Formula & Symmetry & measured & Theory & Remark & Bulk-to-shear modulus ratio & Longitudinal sound velocity v_L [km/s] & Transverse elastic wave velocity v_t [km/s] & v_m [km/s] & Debye temp. [K] & κ_min [W/(m K)] \\
\hline
Nb4WGe3 (niobium tungsten germanide) & I4/mcm, no. 140 & - & r2SCAN meta-GGA & metallic, and in good metals electrons carry most of the heat & 1.87 & 5.98 & 3.34 & 3.72 & 436 & 1.1 \\
Sr3Tc2O7 (strontium technetium oxide) & I4/mmm, no. 139 & - & r2SCAN meta-GGA & - & 1.90 & 6.71 & 3.73 & 4.16 & 522 & 1.4 \\
V-W-Mo compound VW6Mo & Cmmm, no. 65 & - & r2SCAN meta-GGA & metallic, and in good metals electrons carry most of the heat & 2.09 & 5.42 & 2.93 & 3.27 & 390 & 1.0 \\
CuMn5S8 & F-43m & - & r2SCAN meta-GGA & metallic, and in good metals electrons carry most of the heat & 4.18 & 5.09 & 2.17 & 2.45 & 278 & 0.76 \\
Bi3FeMo2O12 (bismuth iron molybdenum oxide) & C2/c, no. 15 & - & r2SCAN+U & - & 2.14 & 4.31 & 2.32 & 2.59 & 321 & 0.86 \\
MoP4O12 & P-1, no. 2 & - & r2SCAN+U & - & 1.10 & 4.92 & 3.16 & 3.47 & 439 & 1.1 \\
Y-Fe-Al compound YFe6Al6 & Immm, no. 71 & - & r2SCAN meta-GGA & metallic, and in good metals electrons carry most of the heat & 1.36 & 6.68 & 4.07 & 4.50 & 553 & 1.4 \\
Zr3Ru2Au & P4/mmm & - & r2SCAN meta-GGA & metallic, and in good metals electrons carry most of the heat & 3.00 & 4.91 & 2.36 & 2.65 & 300 & 0.77 \\
Rb3Ag2NiF9 (rubidium silver nickel fluoride) & P-3m1, no. 164 & - & r2SCAN+U & metallic, and in good metals electrons carry most of the heat & 2.56 & 4.67 & 2.37 & 2.65 & 317 & 0.84 \\
Cu3Ga4Se8 & P-4 & - & r2SCAN meta-GGA & metallic, and in good metals electrons carry most of the heat & 2.21 & 4.07 & 2.16 & 2.42 & 254 & 0.58 \\
Ca-Pd-Ga compound CaPd6Ga4 & P-6m2, no. 187 & - & r2SCAN meta-GGA & metallic, and in good metals electrons carry most of the heat & 2.80 & 4.74 & 2.33 & 2.62 & 308 & 0.81 \\
PtSi2 (platinum silicide) & C2/m, no. 12 & - & r2SCAN meta-GGA & metallic, and in good metals electrons carry most of the heat & 2.83 & 5.17 & 2.53 & 2.84 & 338 & 0.91 \\
HfNiCuZn & F-43m & - & r2SCAN meta-GGA & metallic, and in good metals electrons carry most of the heat & 3.91 & 4.38 & 1.91 & 2.16 & 267 & 0.79 \\
Hf2Fe2Ir2GaAl & P-4m2, no. 115 & - & r2SCAN meta-GGA & - & 1.79 & 5.27 & 2.98 & 3.31 & 404 & 1.0 \\
BaIr2GaB (barium iridium gallium boride) & I4mm, no. 107 & - & r2SCAN meta-GGA & metallic, and in good metals electrons carry most of the heat & 1.65 & 3.85 & 2.23 & 2.48 & 272 & 0.63 \\
Sr2CuO3 (strontium copper oxide) & Immm, no. 71 & Debye temperature = 448 K (orthorhombic chain cuprate, calorimetric, specific heat) & r2SCAN meta-GGA & - & 1.78 & 5.87 & 3.33 & 3.70 & 452 & 1.2 \\